First-principles data

Ga8As7Sb (Pm), neutral As_Ga center (site 4 of 8), relative to the pure elements, supercell of 32 atoms by DFT (PBEsol) -> formation energy 1.85 eV
GdAlO3 perovskite (Pnma) by HSE12s -> calculated band gap 7.04 eV; vs experiment: optical gap 7.08 eV (host exciton energy)
HfRuPtSi2 (I-4m2) by r2SCAN+rVV10+SOC -> calculated band gap 0.00 eV
InGa5P6 (P2), neutral V_Ga center (site 1 of 3), relative to the pure elements, supercell of 24 atoms by r2SCAN meta-GGA -> formation energy 4.64 eV
GaAl2B2N5 (Imm2) by mTASK -> electron effective mass 0.39 electron masses
W2SeTe3 (P21/m), two-dimensional (2D) nanosheet, thickness of 2 layers by r2SCAN+rVV10 -> cleavage energy 0.38 J/m²
(11-20) CdHgS2 surface (R3m), 4.1 Å thick layer by DFT-LDA -> ionization energy 5.74 eV
(001) HfTiN2 surface (I41/amd), 8.7 Å thick layer by DFT-LDA -> surface energy 1.93 J/m²
TaSiP (P4/nmm) by PET-OMat-S (machine-learned potential) -> elastic constant C44 104.1 GPa, Poisson's ratio (Hill average) 0.229, longitudinal speed of sound in a polycrystal 6.147 km/s, transverse speed of sound in a polycrystal 3.645 km/s, elastic Debye temperature 485.2 K
SrAuIn2Ge (I4mm), Hf_Sr center, site fraction 1/5 by DFT (PBEsol) -> substitution energy 3.47 eV
SnSi6C2Ge5 (P1), neutral V_Si center (site 2 of 6), relative to the pure elements, supercell of 28 atoms by AM05 (remark: doubtful: it includes the strain energy of another functional's geometry) -> formation energy 1.01 eV
Pd3Au4 (Immm), (010) surface, 9.8 Å film by EAM (force field) -> surface energy 1.28 J/m²
ZnGeO3 ilmenite by optB88-vdW -> volume 10.3 Å³ per atom
Mg3RhPt2In3 (P-62m), (10-10) surface, 6.7 Å film by DFT (PBEsol) -> density of states within about 0.2 eV of the Fermi level 0.526 states/eV per atom
Zr3V2Ge3 (P63/mcm), neutral Zr interstitial, 32-atom cell by DFT (PBEsol) -> density of states within about 0.4 eV of the Fermi level 0.625 states/eV per atom
(11-20) Co5Pd3 surface (P3m1), 3.9 Å thick layer by HISS (remark: doubtful: it includes the strain energy of another functional's geometry) -> surface energy 1.48 J/m²
KTaN2 (I-42d) by SCAN+rVV10 (remark: doubtful: it includes the strain energy of another functional's geometry) -> formation energy -1.15 eV per atom
(001) BaCdO2 surface (Pnma), 6.0 Å thick layer by HSE06 hybrid DFT -> calculated band gap 3.06 eV
SnPt3S4Se4 (P-3m1) by PET-OMat-S+D3(BJ) (machine-learned potential) (remark: doubtful: it relaxed to a cell whose proportions differ from the given one's by over 8%) -> bulk modulus 57 GPa
MgRh4Zn2Ge (P4/mmm), Ni_Zn center (site 2 of 2), site fraction 1/8 by r2SCAN+rVV10 -> substitution energy 1.36 eV
CdHg3Zn6S10 (Pm) by DFT (PBEsol) -> electron effective mass 0.10 electron masses
MgNbGa2 (P4/mmm), neutral V_Nb center, relative to the pure elements, supercell of 32 atoms by optPBE-vdW (remark: doubtful: it includes the strain energy of another functional's geometry) -> formation energy -0.62 eV
HfSn2S2Se4, neutral S vacancy in a sheet, 27-atom cell, from the pure elements by DFT-LDA (remark: doubtful: it includes the strain energy of another functional's geometry) -> formation energy 1.11 eV
BaZnGa (P-6m2), Si substituting for Ga, 1 in 8 by MN15-L -> density of states within about 0.4 eV of the Fermi level 0.832 states/eV per atom